Crystal, Space group, System, Method, Remark, Average volume per atom [Å³ per atom], lab value
D0a NbPt3, -, -, SOGGA, -, 15.2, NbPt3 (P21/m): volume 15.35 Å³/atom (diffraction)
Ca2SeF2, "P-3m1, #164", -, LDA, -, 17.2, -
C4F12O5Sb2, "C2/c, #15", pressure: 4 GPa, vdW-DF3-opt1, -, 11.5, C4F12O5Sb2 (C2/c) at ambient pressure: volume 14.76 Å³/atom (diffraction)
Ce2STeH2, "P-3m1, #164", -, MS1, -, 19.1, -
LiGeBiS3, "P3m1, #156", -, MACE-MPA-0 (machine-learned potential), -, 21.6, -
TiFe6Ge6, "Immm, #71", -, MACE-MPA-0 (machine-learned potential), -, 13.5, TiFe6Ge6 (P6/mmm): volume 13.37 Å³/atom (diffraction)
PtPdNi2SiGe3, "Pm, #6", -, r2SCAN, -, 14.5, -
Ba2SrCaSe3S, "C2/m, #12", "ordered, space group C2/m, 50% unlike pairs", SevenNet-l3i5 (machine-learned potential), -, 32.2, -
NaAgBaCrV2O8, "P3m1, #156", -, PBEsol, doubtful, 12.9, -
zinc selenide, "P42/mnm, #136", +1.5% (100) biaxial strain, PBEsol, -, 23.7, unstrained ZnSe (F-43m): volume 22.55 Å³/atom (diffraction)
Zn7Cu, "Fmmm, #69", -3% (010) biaxial strain, SevenNet-l3i5 (machine-learned potential), -, 14.2, -
VMo2TaO8, "P3m1, #156", -, r²SCAN+rVV10, -, 11.3, -
TaMoRh2, "P4/mmm, #123", pressure: 2.5 GPa, PBEsol, -, 14.7, -
Ba4Au2BiP, "Pmmm, #47", -, PBEsol, -, 31.5, -
Au6Sn2Bi3Sb, Amm2, -0.8% uniaxial strain along [001], PBEsol, -, 23.6, -
Gd3Pd20P6, "Fm-3m, #225", -, PBE+U, -, 16.1, -